DFT results

Task: estimate the DFT (PBEsol) result for the (101) face of InNaTe₂ [I4/mcm] (film thickness 8.1 Å).
Answer: conduction band minimum below the vacuum level 3.88 eV

Q: What does DFT (PBEsol) give for the (100) surface of MgZnO2 [Pmn21] (9.8 Å film)?
A: The conduction band minimum below the vacuum level is 3.67 eV.

Task: estimate the DFT-LDA result for the (100) face of O₂Si [P2₁] (film thickness 13.0 Å).
Answer: conduction band minimum below the vacuum level 5.14 eV
Experiment gives O2Si (amorphous) an electron affinity of 0.9 eV (300 K, approximate).

Task: estimate the DFT (PBEsol) result for the (112̄0) face of AlAs₅Ga₂In₂ [R3m] (film thickness 6.2 Å).
Answer: conduction band minimum below the vacuum level 4.76 eV

Task: estimate the r2SCAN meta-GGA result for V_Se⁰ in a sheet of ordered AlSe₀.₅S₀.₅ (36-atom simulation cell) (remark: doubtful).
Answer: conduction band minimum below the vacuum level 4.18 eV

Q: What does DFT (PBEsol) give for the (110) face of SiTe₂ [I4̄2d] (film thickness 6.7 Å)?
A: The conduction band minimum below the vacuum level is 4.15 eV.

Q: What does revTPSS give for the (001) surface of rutile GeO2 [P42/mnm] (7.2 Å film)?
A: The conduction band minimum below the vacuum level is 6.12 eV.

Q: What does PBE+D3(BJ) give for the (0001) face of akimotoite (MgO₃Si) (film thickness 9.2 Å)?
A: The conduction band minimum below the vacuum level is 0.44 eV.

Task: estimate the rev-vdW-DF2 result for a sheet of GeSb2Te4 [R3m] (1 layer) (remark: doubtful).
Answer: conduction band minimum below the vacuum level 4.94 eV

Task: estimate the DFT-LDA result for the (110) face of ordered PbS₀.₄Se₀.₆ [C2/m] (film thickness 16.4 Å).
Answer: conduction band minimum below the vacuum level 3.92 eV

Task: estimate the r2SCAN meta-GGA result for the (010) face of Li₂O₃V [Cc] (film thickness 8.5 Å).
Answer: conduction band minimum below the vacuum level 4.43 eV

Task: estimate the DFT (PBE) result for the (0001) face of trigonal Te (film thickness 6.0 Å).
Answer: conduction band minimum below the vacuum level 5.11 eV
In experiments on Te (P3121), the electron affinity is 4.6 eV.

Task: estimate the HSE06 hybrid DFT result for the (100) face of Al₂LaO₆Sc [Imm2] (film thickness 10.6 Å) (remark: doubtful: the cells may differ in a second way, such as a distortion that only some of them made, so their differences needn't come from the stated change).
Answer: conduction band minimum below the vacuum level 1.72 eV

Q: What does DFT (PBE) give for a thin (112̄0)-oriented layer of ordered Mg₀.₂Zn₀.₈S (approximately 8 Å thick, indexed in the ordered unit cell, with Te on the outermost S sites)?
A: The conduction band minimum below the vacuum level is 3.30 eV.

Task: estimate the DFT (PBEsol) result for the (110) face of rock-salt SrTe (film thickness 7.0 Å).
Answer: conduction band minimum below the vacuum level 2.83 eV
Experiment gives SrTe (Fm-3m) an electron affinity of 2.4 eV (temperature dependence of conductivity and thermionic emission).

Task: estimate the DFT (PBE) result for the (112̄0) face of ordered Si₀.₅Ge₀.₅ [R3̄m] (7.9-Å-thick slab passivated with hydrogen).
Answer: conduction band minimum below the vacuum level 3.28 eV